Computed values

At the DFT (PBEsol) level, trigonal CuZn5O6 [P3m1] (+0.75% shear deformation between [11-20] and [0001]) shows a largest atomic spin magnetic moment of 0.232 Bohr magnetons, an elastic strain energy of 0.064 meV/atom and a stress in shear of 0.227 GPa. At the r2SCAN+rVV10 level, trigonal YbMn2Sb2 [P-3m1] (ε_biax = -1% in the (0001) plane) (remark: 4f levels left out; 4f moments left out) shows a largest atomic spin magnetic moment of 4.188 Bohr magnetons, an elastic strain energy of 1.632 meV/atom and a mean in-plane stress (negative in compression) of -1.037 GPa. When unstrained YbMn2Sb2 (P-3m1) is measured, the ordered moment is 3.6 μB (for Mn, give or take 0.1, by neutron diffraction). According to PBE+U, Sr2MnPt2O7 [P-421m] has a largest atomic spin magnetic moment of 4.090 Bohr magnetons. According to optB88-vdW, rhombohedral GaFeO3 [R32] (remark: not the ground state) has a largest atomic spin magnetic moment of 4.066 Bohr magnetons. Measurements on GaFeO3 (Pna21) find an ordered moment of 3.9 μB (for Fe, Fe1 site). According to DFT (PBE), orthorhombic Sr5Ni14B10 [Fmmm] has a largest atomic spin magnetic moment of 0.000 Bohr magnetons. At the DFT (PBEsol) level, hexagonal manganese monotelluride [P63/mmc] shows a largest atomic spin magnetic moment of 3.884 Bohr magnetons. In experiments on MnTe (NiAs type, P63/mmc), the ordered moment is 5 μB (for Mn). At the DFT (PBE) level, hexagonal Y3Co6NiC2 [P63/mmc] shows a largest atomic spin magnetic moment of 0.000 Bohr magnetons. According to PBE+U, monoclinic FeMn2F10 [Pc] has a largest atomic spin magnetic moment of 4.380 Bohr magnetons. At the PBE+U level, hexagonal Gd10RuAl3 [P63/mmc] shows a largest atomic spin magnetic moment of 7.090 Bohr magnetons. At the SCAN level, CdMnSSe [Cm] (-1.5% biaxial strain in the (001) plane) shows a largest atomic spin magnetic moment of 4.420 Bohr magnetons. At the DFT (PBE) level, a sheet of InCr3O4Cl4 (+0.75% in-plane biaxial strain) shows a largest atomic spin magnetic moment of 3.112 Bohr magnetons. According to DFT (PBE), hexagonal LaCo4C [P6/mmm] has a largest atomic spin magnetic moment of 1.620 Bohr magnetons. According to DFT (r2SCAN), LaNi3B4O12 [R32] has a largest atomic spin magnetic moment of 1.280 Bohr magnetons. According to DFT (PBE), monoclinic dichromium pentafluoride [C2/c] ([010] axis strained uniaxially by -0.75%) has a largest atomic spin magnetic moment of 3.612 Bohr magnetons, an elastic strain energy of 0.548 meV/atom and a uniaxial tensile stress (negative in compression) of -0.987 GPa. In the lab, unstrained Cr2F5 (C2/c) shows an ordered moment of 2.66 μB (for Cr, 2 K, neutron powder diffraction). At the PBE+U level, orthorhombic EuCoInSn3 [Cmmm] shows a largest atomic spin magnetic moment of 6.750 Bohr magnetons. At the DFT (PBE) level, orthorhombic MgFeCr4O8 [Imm2] shows a largest atomic spin magnetic moment of 3.428 Bohr magnetons. At the DFT (r2SCAN) level, monoclinic Rb2CuV2O7 [Cc] shows a largest atomic spin magnetic moment of 0.620 Bohr magnetons. According to DFT (r2SCAN), orthorhombic SrCrB3O7 [Cmme] has a largest atomic spin magnetic moment of 2.890 Bohr magnetons. According to hybrid DFT (HSE06), monoclinic chromous iodide [P21] (ε_biax = +4.5% in the (010) plane) has a largest atomic spin magnetic moment of 3.834 Bohr magnetons. As measured, unstrained CrI2 (Cmc21) has an ordered moment of 2.95 μB (for Cr, 8 K, time-of-flight neutron powder diffraction). According to DFT (LDA), beta-chromium orthophosphate (remark: not the ground state) has a largest atomic spin magnetic moment of 2.350 Bohr magnetons. As measured, it has an ordered moment of 2.5 μB (β, CrVO4 type, for Cr, neutron diffraction). At the DFT (LDA) level, rhombohedral nickel phosphorus triselenide [R3] (+1.5% (0001) biaxial strain, out-of-plane dimension fixed) shows a largest atomic spin magnetic moment of 0.931 Bohr magnetons. According to PBEsol+U, rhombohedral Ni6MnO8 [R-3m] (ε_biax = +1% in the (0001) plane) has a largest atomic spin magnetic moment of 3.146 Bohr magnetons. At the rev-vdW-DF2 level, monoclinic nickel hexathiohypodiphosphate [C2/m] (+5.4% shear deformation between [010] and [001]) shows a largest atomic spin magnetic moment of 1.035 Bohr magnetons, an elastic strain energy of 2.072 meV/atom and a stress in shear of 0.678 GPa. In the lab, unstrained NiPS3 (C2/m) shows an ordered moment of 1.05 μB (for Ni, by neutron diffraction). At the LAK level, tetragonal IrMn [P4/mmm] ([110] axis strained uniaxially by -1.5%) (remark: doubtful) shows a largest atomic spin magnetic moment of 3.225 Bohr magnetons.